Formula, Symmetry, System, Method, Remark, Result, expt.
hexagonal boron monophosphide, "P-6m2, no. 187", (0001) plane strained biaxially by +2%, LDA (VWN), doubtful, mh* (harmonic average over directions) 0.329 mₑ, -
wurtzite gallium monoarsenide, "P63mc, no. 186", (10-10) plane strained biaxially by -1%, PBEsol, -, calculated min. direct gap 0.513 eV, "unstrained GaAs (zincblende, F-43m): band gap = 1.42 eV (297 K, earlier measurement quoted from literature)"
orthorhombic zirconium(IV) oxide, "Pca21, no. 29", (100) plane strained biaxially by +3%, HSE06@PBE, -, calculated band-gap energy 5.54 eV, unstrained ZrO2 (phase not stated): band gap = 5.8 eV (indirect)
trigonal MnZnSeS, "P3m1, no. 156", (0001) plane strained biaxially by +1.6%, MACE-MPA-0 (machine-learned potential), -, E_strain 2.811 meV/atom; direction-averaged in-plane stress σip (positive for tension) 1.207 GPa, -
tetragonal ordered Sn0.25Ge0.75, "P-4m2, no. 115", (110) plane strained biaxially by +1%, r²SCAN, -, calculated band-gap energy 0.00 eV, -
tetragonal CoNb4Si, "P4/mcc, no. 124", -, PBEsol, -, mean atomic volume 15.7 A^3/atom, -
tetragonal barium metatitanate, "P4mm, no. 99", -, r²SCAN, -, mean atomic volume 12.9 A^3/atom, volume = 12.85 Å³/atom (diffraction)
monoclinic ordered CdS0.8Se0.2, "Cm, no. 8", -, GLLB-SC, -, electron band mass 0.15 mₑ, -
orthorhombic ordered W0.25Mo0.75Se2, "Pmm2, no. 25", (010) plane strained biaxially by -1.5%, r²SCAN+rVV10, -, longest W–neighbour distance in the first coordination sphere 2.525 Å, -
B2 AlIr, "Pm-3m, no. 221", at p = 2.5 GPa, r²SCAN, -, lattice parameter a 2.984 Å; volumetric mass density 13.69 g/cm^3; mean nearest-neighbour distance 2.585 Å; shortest Al–X distance (X in the first shell) 2.585 Å; longest Al–neighbour distance in the first coordination sphere 2.585 Å; dilatation ΔV/V -0.956 %, AlIr (Pm-3m) at ambient pressure: a = 2.983 Å (powder); AlIr (Pm-3m) at ambient pressure: density = 13.709 g/cm³ (X-ray)
rhombohedral Ag3Au, "R-3m, no. 166", -, PBE, -, density of states within about 0.2 eV of the Fermi energy 0.268 states/eV per atom; average electron speed at the Fermi level 13.05 10⁵ m/s, -
monoclinic BiCo5O12, "C2/m, no. 12", -, LDA, -, maximum local spin moment 0.516 μB, -
orthorhombic VLuGe4, "F222, no. 22", -, PBEsol, -, calculated band-gap energy 0.00 eV, -
trigonal Sn4C3Ge, "P3m1, no. 156", (11-20) plane strained biaxially by -1.5%, PBEsol, -, lattice parameter a 3.642 Å; lattice parameter c 12.49 Å; volumetric mass density 6.648 g/cm^3; mean nearest-neighbour distance 2.226 Å; shortest C–X distance (X in the first shell) 2.173 Å; longest C–neighbour distance in the first coordination sphere 2.227 Å, -
monoclinic Zr5Hf2N7, "C2/m, no. 12", -, PET-OMat-S (machine-learned potential), -, mean atomic volume 12.0 A^3/atom, -
AlB2-type yttrium diboride, -, (0001) plane strained biaxially by +2%, PBE, -, min. optical phonon freq. at Γ (imag. as negative) 340.9 cm-1, -
monoclinic ordered WGe0.5Si1.5, "Cm, no. 8", (001) plane strained biaxially by -3.6%, MACE-MPA-0 (machine-learned potential), -, mean atomic volume 13.3 A^3/atom, -
tetragonal ordered Sc0.75In0.25N, "P4/mmm, no. 123", -, r²SCAN, without LO-TO splitting, highest phonon wavenumber at q = 0 (without LO–TO splitting) 630 cm-1, -
rock-salt germanium(II) sulfide, "Fm-3m, no. 225", -, r²SCAN, -, polycrystalline shear modulus in the Voigt-Reuss-Hill approximation 53.48 GPa; Young's modulus E in the Hill approximation 127.6 GPa; elastic modulus C11 187.9 GPa; elastic modulus C12 9.93 GPa; elastic modulus C44 37.54 GPa, -
tetragonal Bi2OTe2, "P4/nmm, no. 129", -, LDA, -, calculated band-gap energy 0.38 eV, -
monoclinic Ga2Li2Se3S, "Cm, no. 8", -, PBEsol, -, shortest Ga–X distance (X in the first shell) 2.273 Å; longest Ga–neighbour distance in the first coordination sphere 2.543 Å, -
hexagonal TiNbTaN3, "P-62m, no. 189", -, rSCAN, -, density of states within about 0.4 eV of the Fermi energy 0.247 states/eV per atom, -
monoclinic ordered Ge0.375Si0.625, "Cm, no. 8", "+1.5% [100] uniaxial strain, lateral dimensions fixed", PBEsol, without LO-TO splitting, highest phonon wavenumber at q = 0 (without LO–TO splitting) 481 cm-1, -
rhombohedral Hf8C5, "R-3m, no. 166", -, PBE, -, density of states within about 0.4 eV of the Fermi energy 0.402 states/eV per atom, -